Simulation summary

compound  symmetry  method  remark  result  observed
Mg$_3$Pd  P6$_3$cm, hexagonal  DFT-r2SCAN  -  plasma energy 5.4 eV; root mean square Fermi speed 0.72 ×10⁶ m/s; coupling weighted logarithmic mean phonon energy 12 meV; coupling weighted root mean square phonon energy 19 meV; lambda times mean square phonon energy 120 meV²; phonon energy below which half of lambda lies 12 meV  -
WS$_2$  P$\bar{6}$m2, hexagonal  r2SCAN and r2SCAN+rVV10  -  electronic permittivity 9.35; ionic permittivity 0.01; refractive index 3.06; birefringence 1.484; reflectance below the gap 0.257; electronic polarisability 10.4 Å³ per formula unit  WS2 (3R, R3m): electronic permittivity = 6.8 (along c, 77 K, derived from reflectance at 0.83 um, liquid-nitrogen temperature); WS2 (P63/mmc): size of the birefringence = 1.31 (roughly, optically negative, for light of 1,550 nm, by spectroscopic ellipsometry, on exfoliated multilayer flakes); WS2 (layered, uniaxial, P63/mmc): refractive index = 2.44 (at 1550 nm, along c, spectroscopic ellipsometry)
ordered Mg$_{0.25}$Cd$_{0.75}$Te  Amm2, orthorhombic  r2SCAN+rVV10 and r2SCAN  -  strongest Raman line 115 cm-1; strongest Raman line percent of area 23; strongest Raman line efficiency 44 ×10⁻⁹ per cm per sr; total Raman efficiency 190 ×10⁻⁹ per cm per sr; mean electronic permittivity 6.71  -
NbS$_4$  C2/c, monoclinic  r2SCAN + spin-orbit coupling  The undoped crystal's own electrons and holes change the coefficient by 10 μV/K or more up to 10¹⁸ per cm³ at 900 K, and the second set's often at heavier doping and lower temperature too. Those values hang on the gap, and on giving electrons and holes the same relaxation time. r2SCAN usually makes a gap too narrow  undoped Seebeck coefficient with scattering by density of states (600 K) -170 μV/K; undoped Seebeck coefficient with scattering by density of states (900 K) 114 μV/K  -